First-principles data

O6 Pb1 Sc2 Sr1 in P4/mmm, at 2 GPa by LDA (VWN) → density of states within about 0.2 eV of the Fermi energy 0.970 states/eV per atom
Hf3 O8 Zr1 in P1 by mBJ (remark: doubtful: the differences between the cells may be largely numerical noise or rounding) → conduction-band effective mass 1.76 m_e
CdHgSTe in P3m1, +2.4% uniaxial strain along [0001], other dimensions held by HSE → calculated E_gap 0.26 eV
ThCr2Si2-type KNi2Se2, at 1.5 GPa by r²SCAN → density of states within about 0.2 eV of the Fermi energy 1.052 states/eV per atom
Sn3TiS4Se4 in P-3m1 by PET-OMAD-S+D3(BJ) (machine-learned potential) → G_H 25.60 GPa, Young's modulus (Voigt–Reuss–Hill average) 64.43 GPa, C11 121.2 GPa, C12 35.69 GPa, C13 21.66 GPa, C33 47.07 GPa
Ga1 Te1, two-dimensional structure by r²SCAN → conduction-band effective mass 0.27 m_e
Hf3ZrSe8, sheet by GGA-PBEsol → ionization potential 5.63 eV
Br6 Cs1 Ge2 K1 in Pm, -3% uniaxial strain along [100] by r²SCAN → unit cell dimension a 6.013 angstrom, b lattice parameter 7.578 angstrom, cell length c 8.258 angstrom, crystal density 3.659 g/cm^3, mean nearest-neighbour (NN) spacing 2.694 angstrom, minimum first-shell distance around Ge 2.474 angstrom
Cs2 I6 Pb1 Sn1 in P4/m, -3.6% biaxial strain in the (001) plane by GGA-PBEsol → unit cell dimension a 8.252 angstrom, cell length c 6.429 angstrom, crystal density 5.133 g/cm^3, mean nearest-neighbour (NN) spacing 3.223 angstrom, minimum first-shell distance around Cs 3.793 angstrom, longest center-to-vertex distance in the Cs coordination polyhedron 4.126 angstrom
ZrWP2O2 in Cm by GGA-PBE → formation enthalpy -1.29 eV per atom
rock-salt SnSb by LDA (VWN) → density of states within about 0.2 eV of the Fermi energy 0.451 states/eV per atom, mean Fermi velocity ⟨v_F⟩ 13.49 10⁵ m/s
C8 Si7 Sn1 in P3m1 by PET-OMAD-S (machine-learned potential) → minimum optical phonon frequency ω_min at the Γ point (imaginary modes negative) 69.41 cm^-1
rutile GeO2, at 5 GPa by r²SCAN+D3(BJ)-ATM → minimum optical phonon frequency ω_min at the Γ point (imaginary modes negative) 155.8 cm^-1, one-third of the trace of the high-frequency dielectric tensor 3.929, long-wavelength refractive index n_∞ averaged over polarisation directions 1.982; vs experimental value: GeO2 (P42/mnm) at ambient pressure: electronic permittivity = 4.4 (along c); GeO2 (crystalline, 6-coordinated Ge, P42/mnm) at ambient pressure: refractive index = 2.016 (at 589 nm, mean over crystal directions if anisotropic)
AlN in Fm-3m by PBE+D3 → compression modulus 262 GPa; vs experimental value: bulk modulus = 295 GPa (powder, diamond anvil cell equation of state)
Ba2AlAsSe6 in P4/mmm by PW91 → density of states within about 0.2 eV of the Fermi energy 0.674 states/eV per atom
Sc2AlN3 in Immm by GGA-PBE → formation enthalpy -1.58 eV per atom